First-principles data

formula	space group	case	observed	theory	remark	result
CdI2-type SiS2	-	ε = +2.25% along [11-20], all other strain components zero	-	B3LYP	-	computed smallest direct gap 3.358 eV
ZrSnBr8	P2	-	-	MACE-MPA-0+D3(BJ) (machine-learned potential)	-	volume 32.1 Å³ per atom
AgAlSe2	P3m1	-	AgAlSe2 (I-42d): volume 23.83 Å³/atom (diffraction)	r²SCAN	-	volume 21.4 Å³ per atom
Ca3As2P	P-62m	+1.5% uniaxial strain parallel to [0001]	-	r²SCAN	-	mean transverse strain -0.266 %
wurtzite MnO	-	-	MnO (rock salt, paramagnetic, Fm-3m): highest zone-centre phonon 267.8 cm⁻¹ (single crystal, 300 K, inelastic neutron scattering)	PBEsol	not the ground state; without LO-TO splitting	highest zone-center phonon 415 cm⁻¹
HfMoB4	P6/mmm	-	-	PET-OMAD-S (machine-learned potential)	-	volume 9.1 Å³ per atom
NiAgIn4	P4/mmm	-	-	SevenNet-0 (machine-learned potential)	-	lowest optical phonon at the zone centre (negative if imaginary) 55.50 cm⁻¹
Sc2HfZrN2O4	C2	-	-	r²SCAN	-	density 6.062 g/cm³; mean distance to the nearest neighbour 2.065 Å; lattice constant a 9.698 Å; lattice constant b 5.702 Å; lattice constant c 5.371 Å; β of the conventional cell 123.6 °
BaAg2SiS4	I-42m	-	-	AM05	-	formation energy -0.86 eV per atom
La2ScInN4	P4/mmm	in the Y2ScInN4 lattice	-	PBEsol	-	density of states within about 0.2 eV of the Fermi level 0.272 states/eV per atom
AgTaF6	P42/mcm	-	-	r²SCAN	-	formation energy -2.97 eV per atom
hexagonal La2O3	-	+3% uniaxial strain parallel to [11-20]	unstrained La2O3 (P-3m1): highest zone-centre phonon 408 cm⁻¹ (single crystal, Raman spectroscopy)	PBEsol+D3(BJ)	without LO-TO splitting	highest zone-center phonon 448 cm⁻¹
Ba2Ta2O7	Imma	shear strain of +3.6% between the [001] and [010] directions	-	HSE06	-	computed band gap 4.54 eV
HfAg5	P4/mmm	-	-	PBEsol	-	bulk modulus 118 GPa
Hf3N	P6_322	-	-	PBEsol	-	density of states within about 0.2 eV of the Fermi level 0.421 states/eV per atom; shear modulus (Hill average) 83.37 GPa; Young's modulus (Hill average) 213.7 GPa; elastic constant C11 269.8 GPa; elastic constant C12 116.7 GPa; elastic constant C13 99.28 GPa
TaNbMo2P4	Pmm2	-	-	r2SCAN+SOC	-	computed band gap 0.00 eV
MgYAu2Hg2	P-3m1	-	-	mBEEF	-	density of states within about 0.2 eV of the Fermi level 0.401 states/eV per atom
Sn2Si3Ge5	R3m	+0.75% shear strain between [0001] and [1-100]	-	r2SCANh	-	computed band gap 0.49 eV
Ta2CrCo3	R-3m	-	-	vdW-DF2	-	volume 13.7 Å³ per atom
LaZn3Ga	I4mm	-	-	SCAN+rVV10	-	density of states within about 0.2 eV of the Fermi level 0.372 states/eV per atom
Cs3RbAu2Sb2	Pm	-	-	r²SCAN	-	formation energy -0.63 eV per atom
BaSrPdSi	R3m	-	-	PBEsol	-	density of states within about 0.2 eV of the Fermi level 0.657 states/eV per atom; shear modulus (Hill average) 7.68 GPa; Young's modulus (Hill average) 20.38 GPa; elastic constant C11 55.14 GPa; elastic constant C12 21.42 GPa; elastic constant C13 5.26 GPa
Cd2Hg3SSeTe3	Cm	-	-	MS-PBEl	doubtful: it includes the strain energy of another functional's geometry	formation energy -0.31 eV per atom
LaInSe2	R3m	in the YInSe2 lattice	-	DSH+SOC	-	computed smallest direct gap 1.637 eV
γ′-Ni3Al	Pm-3m	-	-	HSE06	-	lowest optical phonon at the zone centre (negative if imaginary) 214.8 cm⁻¹
HfMg5	P2/m	-	-	r2SCAN+rVV10	-	volume 21.7 Å³ per atom
TiNbNi2Zn2	P-3m1	+2% uniaxial strain along [1-100], other dimensions held	-	PET-OMat-S (machine-learned potential)	without LO-TO splitting	highest zone-center phonon 309 cm⁻¹
La2InGa	Fm-3m	-	-	SevenNet-0 (machine-learned potential)	-	formation energy -0.53 eV per atom
Sn2GeSi	R3m	-	-	LDA	without LO-TO splitting	highest zone-center phonon 337 cm⁻¹
Ba2AlNbO6	Fm-3m	-	-	r²SCAN	-	bulk modulus 175 GPa
CaGa2Sb2O7	R32	-	-	r²SCAN	-	volume 15.9 Å³ per atom
SbSO	I4/mmm	+2% uniaxial strain along [110]	-	r2SCAN+D3(BJ)-ATM+SOC	-	volume 17.5 Å³ per atom